Simulation summary

compound; space group; system; functional; remark; volume [Å3/atom]; observed
Bi2Ru; C2/m, no. 12; -; DFT-PBEsol; -; 24.7; -
BiHg3I3; Pm, no. 6; -3% [010] uniaxial strain; DFT-r2SCAN; -; 40.6; -
Al3InSb4; Fmmm, no. 69; -; DFT-r2SCAN; -; 24.8; -
Zn2SnPb2Se5; I4mm, no. 107; -; DFT-r2SCAN; -; 25.7; -
Al4Pd5Hf; P4/mmm, no. 123; -; DFT-HSE06; -; 14.9; -
AuMgSb; P63/mmc, no. 194; -; PET-OMat-S (machine-learned potential); -; 23.7; -
Cd2SnS3; C2/c; -; MACE-MPA-0 (machine-learned potential); -; 22.3; -
Pb2Al4CoGd2; I4/mmm, no. 139; -; MACE-MPA-0 (machine-learned potential); -; 21.4; -
EuAg2GeSi; I4mm; -; PET-OMat-S (machine-learned potential); -; 20.4; -
Ga6NPAs4; Pm; -; DFT (LDA); -; 19.6; -
La3LuSc2O9; P3m1; -3% biaxial strain in the (0001) plane; DFT-PBEsol; -; 13.4; -
C26H12Cl4GaSe14; P21/m; -; rVV10; -; 16.6; -
Zn2HgCdS4; I-42m, no. 121; -; DFT-HSE06; -; 22.7; -
CoPtNi6; P-6m2; -; HISS; -; 12.7; -
SnGa5Ba5; P-6m2, no. 187; under biaxial strain of -2.4% in the (0001) plane; DFT-r2SCAN; -; 30.4; -
xenon tetrafluoride; I4/m, no. 87; at 4 gigapascals; HSE06+D3(BJ); -; 13.7; -
AuSrS2; C2/m, no. 12; -; DFT-HSE06; -; 24.9; -
C4H5N3O2; P1, no. 1; at 3 gigapascals; PET-OMat-S+D3(BJ) (machine-learned potential); doubtful: it relaxed to a cell whose proportions differ from the given one's by over 8%; 8.2; C4H5N3O2 (P1) at ambient pressure: volume = 9.69 Å³/atom (105 K, diffraction)
Cd7Ru3; Im-3m, no. 229; -; SevenNet-0 (machine-learned potential); -; 21.6; -
Pd12Re; Im-3, no. 204; -; PET-OMat-S (machine-learned potential); -; 15.8; -
AlGeP; P3m1, no. 156; -; DFT-r2SCAN; -; 21.3; -
Co3FeSi2; C2/m, no. 12; 41% unlike-species pairs, C2/m ordering; DFT-r2SCAN; doubtful; 10.7; -
TaScCa2O6; P4/mmm, no. 123; -; DFT-PBEsol; -; 12.8; -
Al4RhCoIr; Amm2, no. 38; -; DFT-PBEsol; -; 14.0; -